formula & symmetry & system & functional & result & experiment \\
\hline
Ba2Ta4Se3S5 & Pm & - & r2SCAN+rVV10, quasi-harmonic to first order & average linear CTE at 300 K (r2SCAN) 7.3 ppm/°C; mean α$_L$ (r²SCAN, 300–1000 K) 7.8 ppm/°C; r2SCAN-calculated mean Grüneisen constant at 300 K 1.04; thermal pressure coefficient αK_T at 300 K calculated with r²SCAN 1.71 MPa/K & - \\
Ba3O2(O2) & Cmcm & - & DFT (r2SCAN) & mean atomic volume 19.9 A^3/atom & - \\
tetragonal BaFe$_4$As$_4$ & P4/mmm, #123 & - & DFT (PBEsol) & bulk modulus B 87 GPa & - \\
triclinic Au$_2$RuTe$_3$ & P1, #1 & - & r2SCAN+rVV10 & crystal density 10.74 g cm⁻³; energy relative to competing phases 49 meV per atom; cohesive energy per atom 3.82 eV atom⁻¹; total DOS at the Fermi energy 0.22 per eV per atom & - \\
orthorhombic CaSn(CO$_3$)$_2$ & Pbca, #61 & - & DFT (r2SCAN) & calculated bandgap energy 3.80 eV & - \\
tetragonal Co$_8$Sn & I4/mmm, #139 & - & DFT (PBEsol) & crystal density 9.64 g cm⁻³; energy relative to competing phases 67 meV per atom; total DOS at the Fermi energy 1.02 per eV per atom & - \\
tetragonal TiTe & P4/nmm, #129 & - & DFT (r2SCAN) & mean atomic volume 23.5 A^3/atom & TiTe (P63/mmc): volume = 20.34 Å³/atom (diffraction) \\
PbTcO3 & R-3c & - & DFT (r2SCAN) & net magnetic moment μ 0.00 μB/atom & - \\
orthorhombic ScNbO$_4$ & Pnc2, #30 & - & r2SCAN+U & mean atomic volume 11.7 A^3/atom & - \\
trigonal Ca$_3$Ru & P$\bar{3}$m1, #164 & - & DFT (r2SCAN) & site magnetic moment (max.) 0.06 Bohr magnetons; magnetization 0.00 T; magnitude of the spin polarisation of the Fermi-level density of states 0.00 % & - \\
orthorhombic K$_3$Tl$_2$Sn$_4$ & Immm, #71 & - & TASK & calculated bandgap energy 1.37 eV & - \\
trigonal ZnScO$_2$ & P3, #143 & - & DFT (r2SCAN) & calculated bandgap energy 0.00 eV & - \\
BiCoGaO4(O2) & Pnma & - & r2SCAN+U+rVV10 & mean atomic volume 11.7 A^3/atom & - \\
wurtzite ZnO & P6$_3$mc, #186 & no spin & r2SCAN+rVV10 & calculated bandgap energy 1.19 eV & ZnO (wurtzite, P63mc): band gap = 3.2 eV \\
monoclinic Ag$_3$GaSiO$_5$ & P2/c, #13 & - & DFT (r2SCAN) & calculated bandgap energy 0.57 eV & - \\
Sc4FePd3Sb4 & P-43m & (310) surface & r2SCAN+rVV10 & specific surface energy 1.55 J/m² & - \\
Zn4SnGe4As6Te & F-43m & - & DFT (r2SCAN) & net magnetic moment μ 0.00 μB/atom & - \\
Pt3AgO & Pm & - & DFT (r2SCAN) & mean atomic volume 14.7 A^3/atom & - \\
AuSe3 & P2/c & - & optB86b-vdW & crystal density 7.59 g cm⁻³; energy relative to competing phases 1 meV per atom; total DOS at the Fermi energy 0.07 per eV per atom & - \\
rhombohedral InSbTe$_2$ & R$\bar{3}$m, #166 & - & r2SCAN+rVV10 & enthalpy of formation -0.20 eV atom⁻¹ & - \\
Mn4NiRhGaSi & Pmm2 & - & DFT (r2SCAN) & crystal density 7.74 g cm⁻³; energy relative to competing phases 49 meV per atom; cohesive energy per atom 4.20 eV atom⁻¹; total DOS at the Fermi energy 0.42 per eV per atom & - \\
BaMg3O4 & P21/m & - & DFT (r2SCAN) & crystal density 4.43 g cm⁻³; energy relative to competing phases 64 meV per atom; cohesive energy per atom 5.17 eV atom⁻¹ & - \\
Au2MoCO6 & P-1 & - & r2SCAN+rVV10 & net magnetic moment μ 0.00 μB/atom & - \\
triclinic ZnFeAl$_2$Te$_6$ & P1, #1 & - & r2SCAN+rVV10 & enthalpy of formation -0.36 eV atom⁻¹ & - \\